{"formula": "trigonal sodium silver iron oxide Na8Ag6Fe2O9", "sg": "P-3, No. 147", "xc": "DFT (r2SCAN)", "maximum local spin moment [μB]": 3.920}
{"formula": "LaLuAl2O6", "sg": "R32", "xc": "DFT (PBEsol)", "average electron effective mass [m_0]": 1.63}
{"formula": "orthorhombic tantalum oxide Ta2O5", "sg": "Pmm2, No. 25", "case": "uniaxial strain ε = -1.2% along [010]", "experiment": "unstrained Ta2O5 (β, orthorhombic): density = 8.18 g/cm³", "xc": "DFT (PBEsol)", "length of lattice vector a [Å]": 3.827, "b [Å]": 7.219, "unit-cell parameter c [Å]": 6.215, "volumetric mass density [g/cm3]": 8.548, "average nearest-neighbor distance [Å]": 1.929, "shortest center-to-vertex distance in the O coordination polyhedron [Å]": 1.918}
{"formula": "monoclinic Li4SbVO6", "sg": "C2/c, No. 15", "xc": "DFT (r2SCAN)", "maximum local spin moment [μB]": 1.830}
{"formula": "defect chalcopyrite ZnIn2Se4", "case": "(001) plane strained biaxially by +2%", "experiment": "unstrained ZnIn2Se4 (thiogallate, I-4): smallest direct gap = 1.82 eV (300 K, optical)", "xc": "PBE+D4", "calculated minimum direct band gap [eV]": 0.978}
{"formula": "trigonal ordered Ga2.5Al2.5C3N", "sg": "P3m1, No. 156", "case": "sheared by +5.4% between the [11-20] and [1-100] axes", "xc": "DFT (PBEsol)", "energy relative to the unstrained structure [meV per atom]": 11.61, "shearing stress (τ) [GPa]": 5.753}
{"formula": "tetragonal lead silicide PbSi", "sg": "I-4m2, No. 119", "xc": "DFT (PBEsol)", "formation energy per atom [eV per atom]": 0.50}
{"formula": "Nb4CP3", "sg": "Pmmm", "case": "at 20 GPa", "xc": "PW91", "DOS within ~0.2 eV of E_F [states/eV per atom]": 0.513}
{"formula": "pretulite (ScPO4)", "case": "uniaxial strain ε = -0.75% along [110]", "xc": "DFT (PBEsol)", "avg. transverse strain ε_T [%]": 0.265}
{"formula": "monoclinic intermetallic Pt2AgCu3", "sg": "Pm, No. 6", "xc": "DFT (PBE)", "formation energy per atom [eV per atom]": -0.06}
{"formula": "hexagonal tungsten rhenium sulfide WReS4", "sg": "P-6m2, No. 187", "xc": "PBE+D3(BJ)", "volumetric mass density [g/cm3]": 8.021, "average nearest-neighbor distance [Å]": 2.402, "length of lattice vector a [Å]": 3.153, "unit-cell parameter c [Å]": 11.98, "mean distance between the rhenium site and the 6 closest atoms [Å]": 2.395}
{"formula": "tetragonal ordered Hf0.5Ti0.5N", "sg": "P4/mmm, No. 123", "xc": "DFT (PBE)", "lowest q = 0 optical phonon frequency ν_opt (minus sign if imaginary) [1/cm]": 203.4}
{"formula": "monoclinic barium nickel zinc fluoride Ba2NiZn2F10", "sg": "C2/m, No. 12", "xc": "PBE+U", "maximum local spin moment [μB]": 1.830}
{"formula": "Heusler LiPd2Ge", "sg": "Fm-3m", "xc": "AM05", "bulk elastic modulus [GPa]": 141}
{"formula": "trigonal palladium rhenium selenide PdReSe4", "sg": "P3m1, No. 156", "case": "external pressure of 0.5 GPa", "xc": "rev-vdW-DF2", "average volume per atom [Å3/atom]": 20.8}
{"formula": "wurtzite InN", "sg": "P63mc", "experiment": "volume = 15.39 Å³/atom (diffraction)", "xc": "DFT (PBEsol)", "average volume per atom [Å3/atom]": 15.5}
{"formula": "K", "sg": "Im-3m", "experiment": "shear modulus = 1.3 GPa (bcc), Young's modulus = 3.4 GPa, C11 = 3.715 GPa (single crystal), C12 = 3.15 GPa (single crystal, 298 K)", "xc": "DFT (PBE)", "DOS within ~0.2 eV of E_F [states/eV per atom]": 0.760, "mean Fermi velocity ⟨v_F⟩ [10⁵ m/s]": 8.165, "Hill shear modulus [GPa]": 1.23, "aggregate Young's modulus Y (VRH) [GPa]": 3.33, "elastic modulus C11 [GPa]": 4.08, "elastic modulus C12 [GPa]": 3.40}
{"formula": "tetragonal ordered TlCl0.5Br0.5", "sg": "P4/mmm, No. 123", "xc": "DFT (PBE)", "remark": "doubtful", "average electron effective mass [m_0]": 0.23}
{"formula": "cubic antiperovskite Ca3SnO", "case": "uniaxial strain ε = +1.5% along [001]", "xc": "r2SCAN+rVV10", "energy relative to the unstrained structure [meV per atom]": 1.849, "uniaxial tensile stress (negative in compression) [GPa]": 1.635}
{"formula": "rhombohedral Li2TaSbO6", "sg": "R3, No. 146", "xc": "PET-OMat-S+D3(BJ) (machine-learned potential)", "bulk elastic modulus [GPa]": 146}
{"formula": "trigonal scandium manganese antimonide ScMn2Sb2", "sg": "P-3m1, No. 164", "case": "(0001) plane strained biaxially by +1.2%", "xc": "DFT (PBEsol)", "calculated band gap [eV]": 0.00}
{"formula": "orthorhombic W2Al2BC", "sg": "Amm2, No. 38", "xc": "DFT (PBEsol)", "length of lattice vector a [Å]": 2.955, "b [Å]": 3.342, "unit-cell parameter c [Å]": 13.79, "volumetric mass density [g/cm3]": 10.84, "average nearest-neighbor distance [Å]": 2.129}
{"formula": "B1 GeC", "case": "(001) plane strained biaxially by +3%", "xc": "PET-OMat-S (machine-learned potential)", "energy relative to the unstrained structure [meV per atom]": 17.41, "average in-plane stress (σ_xx + σ_yy)/2 (tensile > 0) [GPa]": 8.214}
{"formula": "tetragonal lithium neodymium silver phosphide LiNd2AgP4", "sg": "P-4m2, No. 115", "case": "using the LiNd2AgAs4 cell parameters", "xc": "DFT (PBE)", "remark": "doubtful", "DOS within ~0.2 eV of E_F [states/eV per atom]": 0.709, "spin polarisation of the electronic states near the Fermi level [%]": 57.30}